{"formula": "ZnAg2SiO4", "sg": "Pc, No. 7", "xc": "GW (G0W0@PBEsol)", "calculated widest gap near the Fermi level [eV]": 1.856, "calculated gap between filled and empty levels [eV]": 1.856}
{"formula": "BiYO2I2", "case": "Br on the I site (next to 1 Bi, 4 I, 4 O and 4 Y) in a sheet, 1 of 8 replaced", "xc": "r²SCAN+D3(BJ)", "calculated widest gap near the Fermi level [eV]": 2.349, "calculated gap between filled and empty levels [eV]": 2.349}
{"formula": "TeSe5", "sg": "C2, No. 5", "case": "neutral Te interstitial, 36-atom host supercell", "xc": "r2SCAN", "calculated widest gap near the Fermi level [eV]": 0.324, "calculated gap between filled and empty levels [eV]": 0.324}
{"formula": "BiInO4", "sg": "Cmmm, No. 65", "xc": "HSE06", "calculated widest gap near the Fermi level [eV]": 1.009, "calculated gap between filled and empty levels [eV]": 0.983}
{"formula": "KRhO2", "sg": "R-3m", "xc": "DD-RSH-CAM", "calculated widest gap near the Fermi level [eV]": 4.323, "calculated gap between filled and empty levels [eV]": 4.323}
{"formula": "Zn2HgSeTe2", "sg": "I-4m2, No. 119", "xc": "PBE0@PBE", "calculated widest gap near the Fermi level [eV]": 1.671, "calculated gap between filled and empty levels [eV]": 1.671}
{"formula": "Mo2InRbO8", "sg": "P-3m1, No. 164", "case": "S on the O site (1-fold site), 1 of 24 replaced", "xc": "AM05", "calculated widest gap near the Fermi level [eV]": 3.203, "calculated gap between filled and empty levels [eV]": 3.203}
{"formula": "Sc2In3AlN6", "sg": "Pmm2", "case": "P substituting for N (site 4 of 6), 1 in 12", "xc": "r²SCAN+D3(BJ)-ATM", "calculated widest gap near the Fermi level [eV]": 0.627, "calculated gap between filled and empty levels [eV]": 0.627}
{"formula": "anatase TiO2", "sg": "I41/amd, No. 141", "case": "Au on the Ti site, 1 of 10 replaced", "experiment": "undoped TiO2 (anatase, I41/amd): band gap = 3.14 eV (powder, single-beam photoacoustic spectroscopy)", "xc": "HSE06", "remark": "doubtful", "calculated widest gap near the Fermi level [eV]": 1.738}
{"formula": "Cu2UP2O10", "sg": "C2/m, No. 12", "case": "Cl on the O site (site 4 of 4), 1 of 20 replaced", "xc": "PBEsol+SOC", "remark": "doubtful: the moment doesn't fit the electron count, so bands are partly filled on this k-mesh", "calculated widest gap near the Fermi level [eV]": 0.234, "calculated gap between filled and empty levels [eV]": 0.000}
{"formula": "CdFr2Te2", "sg": "Ibam, No. 72", "case": "In on the Cd site, 1 of 6 replaced", "xc": "HSE06", "calculated widest gap near the Fermi level [eV]": 1.526, "calculated gap between filled and empty levels [eV]": 0.468, "net spin moment of the cell [μB]": 1, "largest spin moment on one atom [μB]": 0.211}
{"formula": "MgRa2Sb2", "sg": "Ibam, No. 72", "xc": "r²SCAN+rVV10", "calculated widest gap near the Fermi level [eV]": 1.022, "calculated gap between filled and empty levels [eV]": 1.022}
{"formula": "In2CdO4", "sg": "I41/amd, No. 141", "xc": "HSE06", "calculated widest gap near the Fermi level [eV]": 2.550, "calculated gap between filled and empty levels [eV]": 2.550}
{"formula": "RbCrS2O8", "sg": "P-3", "case": "P substituting for O (4-fold site), 1 in 24", "xc": "HSE06", "remark": "doubtful", "calculated widest gap near the Fermi level [eV]": 1.628}
{"formula": "Ti3La4O12", "sg": "R-3, No. 148", "case": "Bi on the Ti site (site 2 of 2), 1 of 6 replaced", "experiment": "undoped Ti3La4O12 (R-3): band gap = 3.9 eV (powder, diffuse reflectance)", "xc": "HISS", "calculated widest gap near the Fermi level [eV]": 2.274, "calculated gap between filled and empty levels [eV]": 1.620, "net spin moment of the cell [μB]": 1, "largest spin moment on one atom [μB]": 0.178}
{"formula": "ordered In0.25Ga0.5Al0.25Sb", "sg": "Amm2, No. 38", "case": "neutral antisite Al on the Ga sublattice, 32-atom host supercell", "xc": "HSE06", "calculated widest gap near the Fermi level [eV]": 0.794, "calculated gap between filled and empty levels [eV]": 0.794}